Computed values

Ge4SnSiN8 in I-4 by PET-MAD-S 1.6 (machine-learned potential) => incompressibility 203 GPa
CuSb2AlTe5 in #156, neutral point defect V(Te) (site 1 of 5), 36-atom supercell, elemental reference states by PET-OMAD-S (machine-learned potential) (remark: doubtful: it includes the strain energy of another functional's geometry) => formation energy 2.00 eV
layered LCO in #166, point defect Pb(Li), 1 of 7 replaced by PBEsol => net spin magnetisation per cell 1.003 Bohr magnetons, maximum spin magnetic moment on a single atom 0.150 Bohr magnetons
silicon dioxide, (100) film, ca. 13 Å thick by PBEsol+D3(BJ) => valence band maximum below the vacuum level 8.56 eV
ordered Cd0.5Zn0.5S in #160, point defect Ga(Zn), 1 of 7 replaced by PET-OMat-S (machine-learned potential) => substitution energy 0.87 eV
HfSn3S4Se4, sheet by LDA => electron affinity 6.16 eV
ordered Hf0.5Ti0.5O2 (001) surface in #13, 10.3 Å thick film by HSEsol => theoretical minimum direct energy gap 3.755 eV
Mg2MnB6 (001) surface in #12, 12.3 Å thick film by SevenNet-0 (machine-learned potential) => surface energy per unit area 1.62 J m⁻²
ordered NbWS2Te1.5Se0.5, sheet by PBEsol => mixing enthalpy ΔH_mix with respect to NbWS2Se2 and NbWS2Te2 in the same 2D structure 2.348 meV atom⁻¹
Pd2PtCo3O6 in #12 by r2SCAN => N(E) within ~0.4 eV of EF 0.148 states/eV per atom
PtTe (10-11) surface in #166, 10.1 Å thick film by PW91 => vacuum work function 4.69 eV
In5P4As in R3m, (11-20) surface, 6.4 Å film by PBE => valence band maximum below the vacuum level 5.15 eV
D019 MoCo3 (0001) surface, 4.1 Å thick film by r2SCAN (remark: doubtful) => net magnetic moment μ 0.72 μ_B/atom
Hf3As2S3 (10-10) surface in #189, 18.5 Å thick film by PBE (remark: doubtful: it includes the strain energy of another functional's geometry) => surface energy per unit area 1.38 J m⁻²
TaVO5 in #11 by SevenNet-l3i5 (machine-learned potential) => atomic volume 13.4 A^3/atom [experiment: TaVO5 (Pnma): volume 16.19 Å³/atom (diffraction)]
In6As4SbP in #8 by PBE => atomic volume 30.1 A^3/atom